First-principles data

Formula & Symmetry & Theory & Remark & Result & expt. \\
\hline
hexagonal Ba₅Ga₅Pb & P6̄m2 & isotropic Eliashberg theory in PBEsol & - & superconducting critical temperature Tc from the isotropic Eliashberg equations 0.6 K & - \\
monoclinic Cu₂C₆N₅H₄Br & Cc & r2SCAN+rVV10 & - & heat of formation 0.06 eV atom⁻¹ & - \\
monoclinic Na₂Ag₃Sb₅Te₁₀ & C2/m & r²SCAN & - & net spin moment 0.00 μB/atom & - \\
Zr2TiTaP2 & Immm & r²SCAN & - & volume per atom 16.8 A^3/atom & - \\
orthorhombic RbAg₂Cu₂Se₂S & Cmcm & PBE & - & net spin moment 0.00 μB/atom & - \\
monoclinic CsPtPb & P2₁/m & PBEsol & - & net spin moment 0.00 μB/atom & - \\
tetragonal LaBiTe₂ & P4/mmm & r2SCAN+rVV10 & - & volume per atom 34.5 A^3/atom & - \\
monoclinic SrZnNF & P2/c & r²SCAN & - & calculated density 4.27 g/cm^3; crystal binding energy relative to isolated atoms 4.00 eV atom⁻¹ & - \\
hexagonal Zr₃IrTe₃ & P6₃/m & a learned potential, quasi-harmonic to first order, on a structure that the potential relaxed and DFT didn't & - & orientationally averaged coefficient of linear thermal expansion α at 300 K from a machine-learned interatomic potential 6.5 ppm/°C; mean linear thermal expansion coefficient from 300 to 1000 K predicted by a machine-learning potential 6.7 ppm/°C; mean Grüneisen constant at 300 K using a machine-learned force field 0.64; thermal pressure coefficient αK_T at 300 K (MLIP) 0.89 MPa/K; lattice thermal expansion coefficient (1/a)(da/dT) at 300 K with an ML potential 2.3 ppm/°C; linear thermal expansion coefficient along the b axis at 300 K from a machine-learned potential 2.3 ppm/°C & - \\
Na4Mg3Te & P321 & r2SCAN, for the best-conducting or the mean polarisation & - & energy of the first plasmon for the polarisation of highest conductivity or averaged over polarisations 3.82 eV & - \\
cubic MgRuSb & F4̄3m & r²SCAN & - & net spin moment 0.00 μB/atom & - \\
monoclinic K₂VMo₅S₆ & Pm & r2SCAN+rVV10 & - & current spin polarization P (majority minus minority) 0.0 %; root mean square Fermi velocity 3.89 10⁵ m/s; smallest unscreened plasma frequency for any polarisation direction 0.25 eV; ρ0λ 63.1 10⁻¹⁶ Ω m²; ρ × λ (best axis) 21.6 10⁻¹⁶ Ω m²; plasma frequency along the direction where it is highest 3.26 eV & - \\
tetragonal lanthanum oxide chloride & P4/nmm & r2SCAN, of the electrons alone, at long wavelengths & - & linear birefringence 0.057; RI 2.015 & - \\
orthorhombic Cs₂SiSb₂ & Ibam & r2SCAN+rVV10 & - & net spin moment 0.00 μB/atom & - \\
TlGe2SbSe6 & P1 & r2SCAN+rVV10 & - & heat of formation -0.31 eV atom⁻¹ & - \\
trigonal Na₇S₂Cl₃ & P3m1 & r2SCAN+rVV10 & without LO-TO splitting & top zone-centre optical mode 266 cm-1 & - \\
hexagonal KSnSb & P6₃mc & r²SCAN & - & heat of formation -0.44 eV atom⁻¹ & - \\
Mg2ZnBN3 & Pmmm & HSE06 & - & computed band-gap energy 2.27 eV & - \\
ThSiH & Cmcm & r2SCAN+rVV10 & - & heat of formation -0.71 eV atom⁻¹ & - \\
Pd3SnH & Pm-3m & r²SCAN & - & maximum zone-center phonon frequency without the nonanalytic correction 376 cm-1; lowest optical phonon frequency 100 cm-1; vibrational frequency of H with all other atoms fixed 375 cm-1 & - \\
monoclinic BeGa₂O₄ & P2₁/m & r²SCAN & - & volume per atom 11.2 A^3/atom & - \\
LaLuSe3 & Cmcm & r2SCAN+rVV10 & - & heat of formation -2.25 eV atom⁻¹ & - \\
1T-cobalt ditelluride & - & r2SCAN+rVV10 & - & current spin polarization P (majority minus minority) 0.0 %; root mean square Fermi velocity 6.44 10⁵ m/s; smallest unscreened plasma frequency for any polarisation direction 3.40 eV; ρ0λ 15.2 10⁻¹⁶ Ω m²; ρ × λ (best axis) 12.2 10⁻¹⁶ Ω m²; highest ρλ among the transport axes 29.1 10⁻¹⁶ Ω m² & - \\
half-Heusler ZrCoBi & - & r2SCAN+rVV10 & - & electron DOS mass 3.76 m₀; effective electron mass mn* in the direction of lowest mass 1.37 m₀; heaviest principal electron mass 1.37 m₀; energy separation to the next conduction band at the CBM 0.95 eV; DOS effective mass md* for holes 5.37 m₀; effective hole mass mh* along the direction of smallest mass 1.26 m₀ & - \\
trigonal Sc₂NH₂ & P3̄m1 & r²SCAN & - & room-temperature resistivity 25.6 uOhm cm & - \\
CsAu2Bi & P4/nmm & HSE06 & - & computed band-gap energy 0.88 eV & - \\
trigonal ZnIn₂Se₄ (zinc indium selenide) & P3m1 & HSE06+D3 & - & volume per atom 25.2 A^3/atom & ZnIn2Se4 (I-4): volume 26.60 Å³/atom (diffraction) \\
BaPt2Al2 & I4/mmm & r²SCAN & - & calculated density 8.90 g/cm^3; energy relative to the most stable decomposition products 27 meV atom⁻¹; crystal binding energy relative to isolated atoms 5.11 eV atom⁻¹; density of states at the Fermi level 0.41 per eV per atom & - \\
tetragonal PmTl₆In & P4/mmm & r²SCAN & 4f moments left out & net spin moment 0.00 μB/atom & - \\
Ba2MgF6 & I4/mmm & r²SCAN & - & heat of formation -4.07 eV atom⁻¹ & - \\
monoclinic KSnBr₂F & P2₁ & r²SCAN & - & volume per atom 31.7 A^3/atom & - \\
B8 beryllium selenide & - & r²SCAN & - & net spin moment 0.00 μB/atom & - \\